Mg5Ag6Al (C2/m), neutral Mg-site vacancy (site 1 of 3), relative to the pure elements, supercell of 24 atoms by LDA (remark: doubtful: it includes the strain energy of another functional's geometry) → formation energy 1.75 eV
MoRu2Co(11-20) slab (P-6m2), t_film = 8.1 Å by PBEsol+DMFT → largest lasting moment of a d shell in the paramagnet 1.260 μB, largest instantaneous moment of a d shell 1.808 μB, mass enhancement of the quasiparticles 2.018
cementite (iron carbide) (Pnma) by r2SCAN → volume 9.6 Å³ per atom; vs expt.: volume = 9.66 Å³/atom (40 K, diffraction)
Sc2Te3 (Fddd), (100) surface, 8.1 Å film by PBEsol → ionization energy 4.81 eV
YGe2NbO8 (I-4m2), substitutional Fe on the Ge site (site 1 of 2), site fraction 1/6 by PBEsol (remark: doubtful) → calculated widest gap near the Fermi level 0.604 eV
K2Pt (Fm-3m) by HSE06 → lattice constant a 7.662 Å, density 4.035 g/cm³, mean distance to the nearest neighbour 3.318 Å, shortest distance between two atoms 3.318 Å
La3Rh4Ga2 (C2/m), neutral Rh-site vacancy (next to 3 Ga, 4 La and 3 Rh), relative to the pure elements, supercell of 27 atoms by MACE-MPA-0 (machine-learned potential) → formation energy 1.20 eV
germanium diselenide (C2/m), substitutional Te on the Se site, site fraction 1/24 by r2SCAN+D3(BJ) → lattice constant a 11.12 Å, lattice constant b 6.153 Å, lattice constant c 6.253 Å, mean distance from the doped site to its 2 nearest neighbours 2.574 Å, change in volume per atom 1.105 %
YScCu2O2Se2 (P4mm) by SevenNet-0 (machine-learned potential) → volume 15.8 Å³ per atom
Sc4ZrAg (P4/mmm) by PET-OMat-S (machine-learned potential) → lowest optical phonon at the zone centre (negative if imaginary) 63.46 cm⁻¹
ordered Hf0.5Zr1.5V2C3N (Pm) by HISS+SOC → calculated band gap 0.00 eV
CuAlSeTe (I2_12_12_1) by RS-DDH → calculated band gap 1.70 eV
TaCoCuAl (P4mm) by PBEsol → formation energy -0.27 eV per atom
Co3PdNi2(11-20) slab (P3m1), t_film = 7.6 Å by r2SCAN+rVV10 → magnetic moment 1.26 μB per atom
LaCoGe3(100) slab (I4mm), t_film = 8.6 Å by r2SCAN → density of states within about 0.2 eV of the Fermi level 0.559 states/eV per atom
Al5P4Sb (Cm) by r2SCAN → formation energy -0.61 eV per atom
tetracalcium trialuminate (I-43m), substitutional Ga on the Al site, site fraction 1/12 by LDA → calculated widest gap near the Fermi level 3.725 eV, calculated gap between filled and empty levels 3.725 eV
BaAuSn(11-20) slab (P-6m2), t_film = 4.9 Å by SG4 → work function 3.22 eV
Fe2Ni5 (R-3m), (11-20) surface, 4.9 Å film by r2SCAN → magnetic moment 1.43 μB per atom
Rb2ZrBr6, thin (111)-oriented layer, ca. 12 Å thick, in the ordered crystal's own setting, outermost Rb sites occupied by Cs by HSE06 → electron affinity 2.98 eV
Ir4Ni (R-3m) by r2SCAN → density of states within about 0.2 eV of the Fermi level 1.114 states/eV per atom
Ag3Sn (P63/mmc), (0001) surface, 9.5 Å film by LDA (remark: doubtful: it includes the strain energy of another functional's geometry) → surface energy 0.90 J/m²
barium indate (Ima2), substitutional Pb on the In site (6-fold site), site fraction 1/8 by optB86b-vdW (remark: doubtful) → net spin moment of the cell 0.094 μB, largest spin moment on one atom 0.023 μB
Ti4WAl2C3 (R3m), neutral Al-site vacancy (next to 6 Al and 6 Ti), relative to the pure elements, supercell of 40 atoms by HSE06 (remark: doubtful: it includes the strain energy of another functional's geometry) → formation energy 3.40 eV
La3RuIn (P6_3/mmc) by PET-OMat-S (machine-learned potential) → lowest optical phonon at the zone centre (negative if imaginary) 28.89 cm⁻¹
La5Cu4Zn(110) slab (P4/mmm), t_film = 5.1 Å by PBEsol → density of states within about 0.2 eV of the Fermi level 1.389 states/eV per atom
Zr2AgAl2 (P4/mbm) by HISS → calculated band gap 0.00 eV
RhMn3Se8 (P-3m1) by rVV10 → magnetic moment 0.70 μB per atom
MgV4AlC2 (P-6m2) by PET-OMat-S (machine-learned potential) → volume 12.7 Å³ per atom
Sr2Zr3O8 (C2/m) by HSE06 → shear modulus (Hill average) 50.36 GPa, Young's modulus (Hill average) 131.9 GPa, Poisson's ratio (Hill average) 0.310, longitudinal speed of sound in a polycrystal 6.162 km/s, transverse speed of sound in a polycrystal 3.236 km/s, elastic Debye temperature 433.8 K
ordered Hf0.5Zr0.5O2 (I4_1md), neutral Hf-site vacancy, 24 atoms per supercell by r2SCAN (remark: doubtful: the cell isn't fully relaxed) → net spin moment of the cell 4 μB, largest spin moment on one atom 0.795 μB
WRh2(101) slab (I4_1/amd), t_film = 7.6 Å by r2SCAN+SOC → work function 4.61 eV